Benchmark for (NH4)2Mg3(SO4)3(OH)2·2H2O (Cmc21)

Volume
- calculated, r2SCAN+rVV10: 8.6 Å³/atom
- experiment: 8.91 Å³/atom (296 K, diffraction)